At the MACE-MPA-0 (machine-learned potential) level, La3ScO6 (R3) shows an elastic constant C44 of 32.96 GPa, a Poisson's ratio (Hill average) of 0.300, a longitudinal speed of sound in a polycrystal of 5.423 km/s, a transverse speed of sound in a polycrystal of 2.898 km/s and an elastic Debye temperature of 368.9 K.

According to DFT-PBE, MgCdSSe (P3m1) (-2.4% biaxial strain in the (10-10) plane) has a lowest optical phonon at the zone centre (negative if imaginary) of 55.15 cm⁻¹, a mean electronic relative permittivity of 5.444 and a long-wavelength refractive index (mean over directions) of 2.333.

At the rev-vdW-DF2 level, Ge2Sc2Te5 (P-3m1) (P-3m1 order with 0% unlike pairs) shows a formation energy of -0.62 eV per atom.

According to DFT (LDA), SnCd2SeTe2 (P3m1) (on the lattice of SnGe2SeTe2) has a density of states within about 0.2 eV of the Fermi level of 0.159 states/eV per atom.

According to hybrid DFT (HSE06), sodium ferrate (Cmcm) (-0.8% biaxial strain in the (001) plane) has a magnetic moment of 0.29 μB per atom.

According to hybrid DFT (HSE06), InSc2AlO6 (R3) (+1.5% biaxial strain in the (0001) plane, other dimensions held) has a theoretical band gap of 5.25 eV.

At the PET-MAD-S 1.6 (machine-learned potential) level, Sn2GeTe3 (P-3m1) (+2% biaxial strain in the (11-20) plane) shows an energy relative to the unstrained cell of 5.967 meV/atom and a mean in-plane stress, positive in tension of 1.508 GPa.

At the DFT (r2SCAN) level, an atomically thin sheet of TiGePTe2 (+1% biaxial strain in its plane) (remark: doubtful) shows a work function of 5.06 eV.

At the DFT-PBEsol level, LuInGa2O6 (P-3m1) (-3% biaxial strain in the (0001) plane) (remark: without LO-TO splitting) shows a highest zone-center phonon of 672 cm⁻¹.

At the DFT-PBEsol level, Sc2AlN3 (C2/m) (-1.5% uniaxial strain along [100]) shows a volume of 10.2 Å³ per atom.

According to revPBE, BiFeO3 (R3m) has a magnetic moment of 0.68 μB per atom. When BiFeO3 (perovskite) is measured, the saturation moment per atom is 0.01 μB (in a saturating field, 5 K, weak ferromagnetism of canted antiferromagnet, epitaxial film, SQUID magnetometry).

At the DFT (r2SCAN) level, InGaPAs (P3m1) (+2.4% biaxial strain in the (0001) plane) shows a volume of 25.2 Å³ per atom.

According to PBE+D3(BJ), SnPtS4 (P3m1) has a volume of 20.5 Å³ per atom.

At the DFT-PBEsol level, W3Mo5 (C2) (-1.2% biaxial strain in the (001) plane) (remark: doubtful) shows an energy relative to the unstrained cell of 7.730 meV/atom.

According to DFT-PBEsol, NaCuSe (P4/nmm) has a lattice constant a of 4.027 Å, a lattice constant c of 6.813 Å, a density of 4.976 g/cm³, a mean distance to the nearest neighbour of 2.661 Å, a shortest distance from Cu to its first shell of neighbours of 2.512 Å and a longest distance from Cu to its first shell of neighbours of 2.512 Å. Measurements on it find a = 4.1, c = 6.82 Å (diffraction).

At the SevenNet-0 (machine-learned potential) level, Pb2CoReO6 (I4/m) shows a volume of 13.0 Å³ per atom.